DFT results

crystal  symmetry  case  experimental value  functional  remark  result
rhombohedral ordered Ge$_{0.25}$Si$_{0.75}$  R3m, No. 160  -  -  HSE06@PBE  -  calculated smallest direct gap 1.763 eV
orthorhombic chromium tetraboride  Immm, No. 71  -  -  DFT (PBEsol)  -  calculated band gap 0.00 eV
rhombohedral Cu$_{2}$Sc$_{3}$GaO$_{8}$  R$\bar{3}$m, No. 166  (11$\bar{2}$0)-plane biaxial strain: -3%  -  DFT (PBE)  -  magnetic moment 0.14 μB per atom
InGaP2  P3m1  +0.8% biaxial strain in the (0001) plane  -  DFT (PBE)  -  lowest optical phonon at the zone centre (negative if imaginary) 61.38 cm⁻¹
theta-alumina  -  -  Al2O3 (α, R-3c): band gap = 8.7 eV (single crystal)  HSE06@PBE  -  calculated smallest direct gap 6.793 eV
trigonal NbSiC$_{2}$  P3m1, No. 156  -  -  PET-MAD-S 1.6 (machine-learned potential)  without LO-TO splitting  highest zone-center phonon 829 cm⁻¹
cubic ordered LaSe$_{0.75}$S$_{0.25}$  Pm$\bar{3}$m, No. 221  -  -  rev-vdW-DF2  -  volume 27.7 Å³ per atom
cubic calcium titanate  -  pressurized to 3 GPa  CaTiO3 (perovskite, Pnma) at ambient pressure: band gap = 3.49 eV (commercial sample)  LAK  -  calculated band gap 2.54 eV
HgSO4  Pmn21  -  band gap = 4.13 eV (298 K, UV-Vis-NIR transmittance)  HSE06@PBE  -  calculated band gap 3.16 eV
trigonal Ba$_{3}$SiS  P3m1, No. 156  pressurized to 2 GPa  -  DFT (PBEsol)  -  lattice constant a 4.934 Å; density 4.580 g/cm³; mean distance to the nearest neighbour 3.165 Å
trigonal Hg$_{6}$S$_{2}$Se$_{3}$Te  P3m1, No. 156  (0001)-plane biaxial strain: +1%  -  DFT (r2SCAN)  -  strain normal to the (0001) plane -0.863 %
WMo2ReTe8  -  sheet  -  optB86b-vdW  -  magnetic moment 0.06 μB per atom
rhombohedral BiFeS$_{3}$  R3m, No. 160  -  -  DFT (PBE)  -  density of states within about 0.2 eV of the Fermi level 0.669 states/eV per atom; spin polarisation near the Fermi level -53.48 %; largest spin moment on one atom 2.266 μB
tetragonal PbVO$_{3}$  P4mm, No. 99  -  -  DFT (r2SCAN)  doubtful  electron effective mass 3.27 electron masses
CrTi4NbN6  P-3m1  +1% uniaxial strain along [0001]  -  DFT (PBEsol)  -  volume 9.4 Å³ per atom
trigonal Mg$_{3}$HgZn$_{2}$O$_{6}$  P3m1, No. 156  -  -  DFT (r2SCAN)  -  formation energy -1.99 eV per atom
trigonal ordered AlAs$_{0.5}$Sb$_{0.5}$  P3m1, No. 156  -  -  DFT (PBEsol)  -  hole mass (harmonic mean over directions) 0.229 m_e; shear modulus (Hill average) 33.11 GPa; Young's modulus (Hill average) 84.10 GPa; elastic constant C11 110.2 GPa; elastic constant C12 38.07 GPa
monoclinic HfPtSe$_{4}$  P2/m, No. 10  +1.5% axial strain in the [001] direction  -  PBE+D3(BJ)  -  volume 22.6 Å³ per atom
rhombohedral Hg$_{7}$Se$_{2}$Te$_{5}$  R3m, No. 160  -  -  PET-OMat-S (machine-learned potential)  -  formation energy -0.16 eV per atom
CuSnO2  I4mm  -  -  DFT-LDA  -  density of states within about 0.2 eV of the Fermi level 0.524 states/eV per atom; mean Fermi velocity 3.269 10⁵ m/s
MgZnCl4  P-4m2  +2% uniaxial strain along [110], other dimensions held  -  PET-MAD-S 1.6+D3(BJ) (machine-learned potential)  -  energy relative to the unstrained cell 1.016 meV/atom; uniaxial stress, positive in tension 0.658 GPa
hexagonal MgCu$_{4}$O$_{5}$  P6$_{3}$mc, No. 186  -  -  DFT (PBEsol)  -  volume 11.3 Å³ per atom
orthorhombic ordered Hf$_{0.25}$Ti$_{0.75}$O$_{2}$  Cmmm, No. 65  cell parameters taken from GeTi$_{3}$O$_{8}$  -  GFN1-xTB (tight binding)  -  calculated band gap 1.45 eV
ε-titanium hydride  I4/mmm, No. 139  -  volume = 7.25 Å³/atom (diffraction)  DFT (PBEsol)  -  volume 7.0 Å³ per atom